First-principles data

Cs2TaCl6 (space group P-3m1, No. 164) / DFT-LDA / computed band-gap energy: 0.0 eV
BaSr2Lu2O6 (space group I4/mmm, No. 139) / WC / hole conductivity effective mass (directional harmonic mean): 1.391 m_e
MgPt4PdSb (space group P4/mmm, No. 123), +1.5% isotropic strain within the (001) plane / GGA-PBEsol / computed band-gap energy: 0.0 eV
Sn4ZrSTe9 (space group Cm) / r²SCAN+rVV10 / DOS within ~0.4 eV of EF: 0.420 states/eV per atom
Sc2GeO4 (space group Fd-3m, No. 227), at 12 GPa / r²SCAN / computed direct gap Eg,dir: 2.478 eV
Pb6CdSnSe8 (space group P2/m, No. 10), -0.5% [100] uniaxial strain / PET-OMAD-S (machine-learned potential) / volume per atom: 27 Å³/atom
SrCa2Sn4 (space group Immm) / GGA-PBEsol / volume per atom: 31 Å³/atom
HgCd6Se5Te2 (space group R3m, No. 160) / HSE / volume per atom: 31 Å³/atom
RhMn (space group Pm-3m) / r²SCAN / volume per atom: 14 Å³/atom; vs lab value: volume 14.20 Å³/atom (diffraction)
C4Cl6Ge2O4Ru (space group P21/c, No. 14), at 1 GPa / rVV10 / me*: 3.55 m_e
Li4CrFe3O8 (space group P2/m, No. 10), -0.8% isotropic strain within the (001) plane / GGA-PBEsol / DOS within ~0.4 eV of EF: 0.515 states/eV per atom / spin polarization ratio near the Fermi energy: -59.19 % / largest single-site spin moment (m_max): 2.560 μ_B
Cu5AuSn2 (space group Amm2, No. 38), -1.5% isotropic strain within the (001) plane / r²SCAN / computed band-gap energy: 0.0 eV
LaLiCdAs2 (space group P3m1, No. 156), +0.75% isotropic strain within the (0001) plane / PET-OMAD-S (machine-learned potential) / E(ε) − E(0): 0.843 meV per atom / avg. in-plane stress (+ = tension): 0.734 GPa
VTaGe (space group I4/mmm, No. 139), at the lattice parameters of HfTaGe / GGA-PBEsol / net magnetization: 0.2 μ_B/atom
PdFe5B2 (space group Immm) / HISS (remark: doubtful: it relaxed to a cell whose proportions differ from the given one's by over 8%) / DOS within ~0.2 eV of EF: 0.257 states/eV per atom / spin polarization ratio near the Fermi energy: -25.38 % / largest single-site spin moment (m_max): 3.151 μ_B
HgMgSeTe (space group Pmn21) / HSE / formation enthalpy: -0.8 eV atom⁻¹
PoBiBr (space group P3m1) / r²SCAN+rVV10 / me*: 0.13 m_e
NbTaAl (space group P63/mmc, No. 194) / PET-OMAD-S (machine-learned potential) (remark: without LO-TO splitting) / top zone-centre optical mode: 349 cm-1
IrCu (space group I41/amd, No. 141) / HISS / volume per atom: 13 Å³/atom
Ir4SiGe (space group Pmn21, No. 31), shear strain of +5.4% between the [100] and [001] directions / HISS / computed band-gap energy: 0.0 eV
MgGa2SnO6 (space group P-3m1, No. 164) / MACE-MPA-0+D3(BJ) (machine-learned potential) / Hill-averaged shear modulus GH: 36.17 GPa / E_Hill: 89.71 GPa / elastic stiffness coefficient c11: 236.4 GPa / elastic stiffness coefficient c12: 88.85 GPa / elastic stiffness coefficient c13: 21.07 GPa / elastic stiffness coefficient c33: 30.70 GPa
Pt2PdSe6 (space group P-31c, No. 163) / rVV10 / computed band-gap energy: 0.0 eV
TaCo2Al5 (space group I4/mmm) / r²SCAN+rVV10 / volume per atom: 13 Å³/atom
PdRh3Ni4As2P2 (space group Pmm2, No. 25) / HSE / computed band-gap energy: 0.0 eV
WS2, sheet, +0.5% biaxial strain in its plane / r²SCAN (remark: without LO-TO splitting) / top zone-centre optical mode: 435 cm-1
YbFe2O4 (space group R-3m, No. 166) / GGA-PBEsol (remark: doubtful) / volume per atom: 12 Å³/atom; vs lab value: volume 12.33 Å³/atom (diffraction)
Ca2CoCuO4 (space group Immm, No. 71), Immm-ordered, unlike-pair fraction 100% / GGA-PBEsol / DOS within ~0.4 eV of EF: 0.588 states/eV per atom / spin polarization ratio near the Fermi energy: -72.24 % / highest Γ-point phonon frequency of the simulation cell: 660.3 cm-1 / largest single-site spin moment (m_max): 2.165 μ_B / relative energy vs. Cmmm ordering: -5.031 meV per atom
B2 TaRu / DFT-LDA / formation enthalpy: -0.2 eV atom⁻¹
MnPd11 (space group Immm), -0.8% biaxial strain in the (001) plane / r²SCAN (remark: not the ground state) / computed band-gap energy: 0.0 eV
NiWO4 (space group P2/c, No. 13), +4.5% [010] uniaxial strain / B1WC / net magnetization: 0.3 μ_B/atom
Sr4PdCuZn2 (space group P-62m) / GGA-PBEsol / volume per atom: 32 Å³/atom
AgCu8 (space group P-31m, No. 162) / PET-OMat-S (machine-learned potential) / lowest optical phonon frequency at Γ (imaginary shown as negative): 80.39 cm-1